DFT results

high-temperature La2WO6, (100) surface plane, 11.0 Å thin film by BLYP => ionization potential 6.8 eV
Al2 As2 Ga4 N1 P3 [Pm] by WC (remark: doubtful: it includes the strain energy of another functional's geometry) => energy of mixing from Ga6NP3As2 and Al6NP3As2 in the Pm structure 4.273 meV/atom
V1 W1 [Fd-3m] by HISS => density of states within about 0.4 eV of the Fermi level 0.792 states/eV per atom
Ca1 Mg5 Y4 [P4/mmm], (101) surface plane, 11.1 Å thin film by HSE (remark: doubtful: it includes the strain energy of another functional's geometry) => surface energy 1.0 J/m2
S4 V1 W1 [Cm] by r2SCAN+D3(BJ) => volume 17 Å³/atom
Al2 As2 In3 N3 [Cm], neutral In vacancy (site 1 of 3), 30 atoms/cell by HSE (remark: doubtful: a missing or small moment may come from starting with too little spin, or none) => density of states within about 0.4 eV of the Fermi level 0.191 states/eV per atom
In2 Te1, (100) slab, about 9 Å thick, with gold in place of the outermost indium by HSE => work function 5.0 eV
Co1 Ni7 [Fm-3m] by PET-OMat-S (machine-learned potential) => shear modulus (Hill average) 95.26 GPa, Young's modulus (Hill average) 245.7 GPa, elastic constant C11 272.5 GPa, elastic constant C12 155.8 GPa, elastic constant C44 132.3 GPa, highest zone-centre vibration of the computed cell 298.2 cm⁻¹
WRuNi2 [I-4m2], (100) surface, 3.7 Å film by r2SCAN+rVV10 => work function 4.9 eV
O6 Pb1 Sn2 Sr1 [I-42m] by optB88-vdW => formation energy -2.0 eV/atom
TiHg, (101) film, about 14 Å thick, with Cd for the outermost Hg by r²SCAN => magnetic moment 0.6 μB/atom
GdScGe [I4/mmm] by HSE => magnetic moment 2.6 μB/atom [expt.: saturation moment per atom 2.467 μB (magnetization at 70 kOe)]
Al8 Co4 Ni1 Pt1 Ru2 [I4/mmm] by HSE => density of states within about 0.4 eV of the Fermi level 0.210 states/eV per atom, energy of mixing from RuCo2NiAl4 and RuCo2PtAl4 in the P4/mmm structure 28.02 meV/atom
KLaS2 [R-3m] by HSE12s => calculated smallest direct gap 3.801 eV
Cu2Te [C2/m], neutral Te vacancy, 24-atom cell by r2SCAN+D3(BJ) => density of states within about 0.4 eV of the Fermi level 0.275 states/eV per atom
NbNi2Sn [Fm-3m], neutral Nb vacancy, 32-atom cell by r²SCAN (remark: doubtful) => density of states within about 0.4 eV of the Fermi level 0.525 states/eV per atom